First-principles data

Formula & Symmetry & lab value & Functional & Remark & Result \\
\hline
orthorhombic CaYBiSe$_{4}$ & Pnma, No. 62 & - & HSE06 & - & calculated lowest direct bandgap 2.41 eV; calculated E$_{gap}$ with SO coupling 1.77 eV \\
monoclinic sodium hydrosulfide & P2$_{1}$/m, No. 11 & - & HSE06 & - & calculated lowest direct bandgap 4.49 eV \\
Rb4BiAsI10O30 & C2 & - & r2SCANh & - & calculated lowest direct bandgap 4.22 eV; calculated E$_{gap}$ with SO coupling 4.00 eV; D$_{calc}$ 4.89 g/cm^3; decomposition energy (negative if stable) 27 meV/atom \\
O'3-NaNiO2 & C2/m & - & r2SCAN+U & - & calculated lowest direct bandgap 1.03 eV \\
orthorhombic magnesium selenite & Pnma, No. 62 & - & HSE06 & - & calculated lowest direct bandgap 6.02 eV; calculated E$_{gap}$ with SO coupling 5.67 eV; D$_{calc}$ 4.41 g/cm^3; decomposition energy (negative if stable) 59 meV/atom \\
tetragonal Ag$_{2}$CdGeTe$_{4}$ & I$\bar{4}$, No. 82 & - & HSE06 & - & calculated lowest direct bandgap 0.81 eV; calculated E$_{gap}$ with SO coupling 0.56 eV \\
orthorhombic Dy$_{2}$ZnS$_{4}$ & Pnma, No. 62 & Dy2ZnS4 (orthorhombic): band gap = 3.1 eV & HSE06 & 4f levels left out & calculated lowest direct bandgap 3.28 eV; calculated E$_{gap}$ with SO coupling 3.24 eV \\
tetragonal Ag$_{2}$ZnSiTe$_{4}$ & I$\bar{4}$, No. 82 & - & HSE06+D3 & - & calculated lowest direct bandgap 1.73 eV; calculated E$_{gap}$ with SO coupling 1.52 eV; D$_{calc}$ 5.98 g/cm^3; decomposition energy (negative if stable) 5 meV/atom \\
rhombohedral K$_{2}$PbBe$_{2}$F$_{8}$ & R$\bar{3}$m, No. 166 & - & HSE06 & - & calculated lowest direct bandgap 7.21 eV \\
Cu2CoTeO6 & I212121 & - & r2SCAN+U & - & calculated lowest direct bandgap 1.35 eV \\
monoclinic Y$_{2}$Si$_{3}$O$_{3}$N$_{4}$ & P2$_{1}$, No. 4 & - & r2SCAN+rVV10 & - & calculated lowest direct bandgap 4.21 eV \\
tetragonal Mg$_{2}$Hg$_{2}$CdSe$_{5}$ & I$\bar{4}$m2, No. 119 & - & HSE06 & - & calculated lowest direct bandgap 1.30 eV \\
orthorhombic Na$_{2}$ZnTe$_{2}$ & Ibam, No. 72 & - & HSE06 & - & calculated lowest direct bandgap 2.80 eV; calculated E$_{gap}$ with SO coupling 2.18 eV \\
triclinic Co$_{8}$RhGe$_{8}$Te$_{7}$ & P1, No. 1 & - & HSE06 & - & calculated lowest direct bandgap 0.34 eV \\
Lu$_{2}$MnS$_{4}$ thiospinel & - & - & HSE06 & - & calculated lowest direct bandgap 2.65 eV; calculated E$_{gap}$ with SO coupling 2.63 eV \\
YO(NO3) & Pcca & - & HSE06 & - & calculated lowest direct bandgap 4.63 eV \\
orthorhombic Sb$_{7}$O$_{6}$F$_{9}$ & Aem2, No. 39 & - & HSE06 & - & calculated lowest direct bandgap 4.06 eV; calculated E$_{gap}$ with SO coupling 4.01 eV \\
LiSnCl3 & R-3 & - & HSE06 & - & calculated lowest direct bandgap 3.99 eV; calculated E$_{gap}$ with SO coupling 3.94 eV \\
orthorhombic Li$_{2}$TiTeO$_{6}$ & Pnn2, No. 34 & band gap = 3.67 eV & HSE06 & - & calculated lowest direct bandgap 4.25 eV \\
tetragonal Sr$_{4}$As$_{2}$S & I$\bar{4}$2d, No. 122 & - & HSE06 & - & calculated lowest direct bandgap 2.13 eV; calculated E$_{gap}$ with SO coupling 2.05 eV; D$_{calc}$ 4.31 g/cm^3; decomposition energy (negative if stable) 11 meV/atom \\
Cu2CdSiTe2S2 & C2 & - & HSE06 & - & calculated lowest direct bandgap 1.62 eV \\
monoclinic Ag$_{4}$CdGe$_{2}$S$_{7}$ & Cc, No. 9 & - & HSE06 & - & calculated lowest direct bandgap 1.92 eV; calculated E$_{gap}$ with SO coupling 1.84 eV \\
fergusonite yttrium niobate & C2/c, No. 15 & optical gap = 4.3 eV (luminescence excitation spectrum), density = 5.57 g/cm³ (β-fergusonite, calculated from cell) & HSE06 & - & calculated lowest direct bandgap 5.45 eV; D$_{calc}$ 5.56 g/cm^3; decomposition energy (negative if stable) -99 meV/atom \\
rock salt strontium sulfide & - & smallest direct gap = 4.83 eV (NaCl type, single crystal, 2 K, direct gap at X point) & HSE06 & - & calculated lowest direct bandgap 3.96 eV \\